{"formula": "NaPbAs", "sg": "P42/mmc", "xc": "DFT-PBEsol", "volume per atom [Å^3/atom]": 30.1}
{"formula": "HfTiSi2", "sg": "P21/m", "xc": "PET-OMat-S (machine-learned potential)", "volume per atom [Å^3/atom]": 16.1}
{"formula": "IrCu5", "sg": "C2/m", "xc": "SevenNet-0 (machine-learned potential)", "volume per atom [Å^3/atom]": 12.4}
{"formula": "rhombohedral MgSnN2", "sg": "No. 160", "xc": "AM05", "volume per atom [Å^3/atom]": 14.5}
{"formula": "half-Heusler ZrCoSb", "xc": "DFT-PBE", "volume per atom [Å^3/atom]": 18.9}
{"formula": "CdI2-type MgI2", "lab value": "volume = 34.18 Å³/atom (150 K, diffraction)", "xc": "PBE+rVV10L", "volume per atom [Å^3/atom]": 35.0}
{"formula": "LaAgNi", "sg": "P-6m2", "xc": "DFT-PBE", "volume per atom [Å^3/atom]": 22.5}
{"formula": "tetragonal Sn2SSe", "sg": "No. 123", "xc": "DFT-PBEsol", "volume per atom [Å^3/atom]": 26.1}
{"formula": "orthorhombic Cu2MnO4", "sg": "No. 74", "xc": "PBE+U", "volume per atom [Å^3/atom]": 12.6}
{"formula": "orthorhombic NaAgO", "sg": "No. 62", "case": "at 8 gigapascals", "lab value": "NaAgO (I-4m2) at ambient pressure: volume = 17.37 Å³/atom (diffraction)", "xc": "PET-OMAD-S (machine-learned potential)", "volume per atom [Å^3/atom]": 12.7}
{"formula": "Rb3Na2Br5", "sg": "I4/mmm", "case": "at 6 GPa", "xc": "SevenNet-l3i5 (machine-learned potential)", "volume per atom [Å^3/atom]": 29.3}
{"formula": "Al5PAs4", "sg": "I-4m2", "xc": "DFT-PBE", "volume per atom [Å^3/atom]": 23.0}
{"formula": "tetragonal CdZnTe2", "sg": "No. 122", "xc": "PET-MAD-S 1.6 (machine-learned potential)", "volume per atom [Å^3/atom]": 31.7}
{"formula": "21R-SiC", "case": "-0.5% uniaxial strain parallel to [0001]", "lab value": "unstrained SiC (P3m1): volume = 10.34 Å³/atom (diffraction)", "xc": "MACE-MPA-0 (machine-learned potential)", "volume per atom [Å^3/atom]": 10.5}
{"formula": "orthorhombic NbWTi2O8", "sg": "No. 71", "xc": "DFT-r2SCAN", "volume per atom [Å^3/atom]": 11.0}
{"formula": "InGaP2", "sg": "P3m1", "xc": "MACE-MPA-0+D3(BJ) (machine-learned potential)", "volume per atom [Å^3/atom]": 23.1}